First-principles data

bismuth titanium oxide (Bi8Ti16O43) in P1, no. 1 by HSE → calculated E_gap 2.22 eV
half-Heusler TiRuSb by r²SCAN → modulus of elasticity in shear 40 GPa, modulus of elasticity 110 GPa
neodymium zinc oxide (Nd2ZnO4) in P42/ncm, no. 138 by HSE (remark: 4f levels left out) → calculated minimum direct band gap 2.97 eV, calculated band gap with SOC 2.96 eV
CsLaV2O7 in P63/mmc by r²SCAN → enthalpy of formation -2.89 eV atom⁻¹
Co-Ni-Pt compound Co5Ni3Pt7 in Cmmm, no. 65 by r²SCAN → bulk modulus B 220 GPa
mercury zinc sulfide (Hg2ZnS3) in Cmc21, no. 36 by HSE → calculated minimum direct band gap 1.26 eV
barium aluminum tantalate (Ba2AlTaO6) in Fm-3m, no. 225, (110) facet by r²SCAN → ionization potential 6.03 eV
(100)-oriented La3CTe surface in Pnma, no. 62 by GGA-PBEsol → electron work function 2.87 eV
hafnium nitride (Hf5N6) in C2/m, no. 12 by r²SCAN → magnetization M 0.00 μ_B/atom
MgPtGa2 in Cmcm by r²SCAN → bulk modulus B 106 GPa
tantalum tungsten boride (TaW3B4) in Pm, no. 6, (001) facet by r²SCAN → surface energy σ 2.89 J m⁻²
CdGeAs2 in Pna21 by HSE → calculated minimum direct band gap 0.58 eV, calculated band gap with SOC 0.51 eV [lab value: CdGeAs2 (I-42d): band gap = 0.53 eV, band gap = 0.57 eV]